First-principles data

With DFT (r2SCAN), we obtain for LiCo3GeO8 [R-3m, no. 166] (remark: the magnetic order is undecided) a magnetization M of 0.15 μB/atom. Calculations on K2BeSiS4 [P2/c, no. 13] (compare: mixture) with RPBE yield a GGA-RPBE atomic volume of 27.64 Å³ per atom and a formation energy computed using the RPBE functional of -1.086 eV/atom. With r²SCAN+U, we obtain for SrCo7F16 [Fm-3m] (remark: the magnetic order is undecided) a magnetization M of 0.12 μB/atom. Calculations on CaAlSbTe [P63mc, no. 186] with hybrid DFT (HSE06) yield a theoretical electronic band gap of 1.55 eV. Calculations on SrLaMgSbO6 [P21, no. 4] with a hybrid's calculation of manganese's light (HSE06 ΔSCF on r²SCAN+U's structure, scaled to measurement) yield a luminescence energy of divalent manganese of 1.87 eV. With r²SCAN+rVV10, we obtain for Cs2Zr5N6 [P-3] a cell volume per atom of 28.7 Å³ per atom. With DFT (r2SCAN), we obtain for Sc6Mg6ReAu11Sn12 [Pm, no. 6] a formation energy from the elements of -0.55 eV/atom. With r²SCAN+U+rVV10, we obtain for the V2Si2O8(OH)2·H2O (0 0 1) surface [P-1, no. 2] an ionization energy of 7.98 eV.